First-principles data

DFT (PBE) gives Zn2TeS [P-4m2] (remark: without LO-TO splitting) a highest Γ-point phonon frequency of 250 cm^-1.

MACE-MPA-0 (machine-learned potential) gives monoclinic TaAsO [P2$_1$/c, No. 14] (remark: without LO-TO splitting) a highest Γ-point phonon frequency of 440 cm^-1.

BLYP predicts that rhombohedral ZrSrN$_2$ [R-3m, No. 166] ((0001)-plane biaxial strain: -2.4%) (remark: without LO-TO splitting) has a highest Γ-point phonon frequency of 594 cm^-1.

rSCAN gives a two-dimensional (2D) nanosheet of WS$_2$ (remark: without LO-TO splitting) a highest Γ-point phonon frequency of 439 cm^-1.

r2SCAN meta-GGA gives rhombohedral ordered In$_{0.5}$AlGa$_{0.5}$O$_3$ [R3, No. 146] (remark: without LO-TO splitting) a highest Γ-point phonon frequency of 705 cm^-1.

PET-OMat-S (machine-learned potential) predicts that rhombohedral ordered Sc$_{0.6}$In$_{0.2}$Al$_{0.2}$N [R3m, No. 160] (remark: without LO-TO splitting) has a highest Γ-point phonon frequency of 665 cm^-1.

Stillinger-Weber (force field) predicts that rhombohedral ordered CdSe$_{0.5}$Te$_{0.5}$ [R3m, No. 160] (remark: without LO-TO splitting) has a highest Γ-point phonon frequency of 242 cm^-1.

GFN1-xTB (tight binding) gives tetragonal ordered Sn$_{0.1}$Si$_{0.4}$Ge$_{0.5}$ [I-4m2, No. 119] ((001)-plane biaxial strain: -1.2%) (remark: without LO-TO splitting) a highest Γ-point phonon frequency of 352 cm^-1.

Stillinger-Weber (force field) gives Cd2Zn2Se3Te [Pmm2] (+2.4% shear strain between [001] and [010]) (remark: without LO-TO splitting) a highest Γ-point phonon frequency of 308 cm^-1.

PET-OMat-S (machine-learned potential) gives orthorhombic PtIrW$_5$Nb [Pmm2, No. 25] (remark: without LO-TO splitting) a highest Γ-point phonon frequency of 310 cm^-1.

SevenNet-l3i5 (machine-learned potential) gives monoclinic GaYScN$_3$ [Cm, No. 8] (remark: without LO-TO splitting) a highest Γ-point phonon frequency of 649 cm^-1.

SevenNet-l3i5 (machine-learned potential) gives WC-type VN [P-6m2] (+3% uniaxial strain along [1-100]) (remark: without LO-TO splitting) a highest Γ-point phonon frequency of 458 cm^-1.

DFT-LDA predicts that a two-dimensional (2D) nanosheet of TaTe$_2$ (remark: without LO-TO splitting) has a highest Γ-point phonon frequency of 209 cm^-1.

DFT (PBEsol) predicts that trigonal ordered In$_{0.5}$Ga$_{0.5}$P [P3m1, No. 156] (remark: without LO-TO splitting) has a highest Γ-point phonon frequency of 353 cm^-1. Measurements on In0.5Ga0.5P (alloy, F-43m) find a highest zone-centre phonon of 372 cm⁻¹ (infrared transmission).

MACE-MPA-0 (machine-learned potential) predicts that trigonal Al$_5$Cu [P-3m1, No. 164] (uniaxial [0001] strain of -3%) (remark: without LO-TO splitting) has a highest Γ-point phonon frequency of 288 cm^-1.

rigid-ion Morse (force field) predicts that orthorhombic ordered Ba$_{0.5}$Sr$_{0.5}$ZrO$_3$ [Amm2, No. 38] (remark: doubtful; without LO-TO splitting) has a highest Γ-point phonon frequency of 872 cm^-1.